DFT results

[LDA] cubic TiSrO₃, [111] axis strained uniaxially by +1%: atomic volume = 11.5 Å3/atom [measured: unstrained TiSrO3 (Pm-3m): volume = 11.91 Å³/atom (diffraction)]
[GFN1-xTB (tight binding)] Bi₂PbTe₄ [I-4m2, #119], at p = 1.5 GPa: atomic volume = 31.7 Å3/atom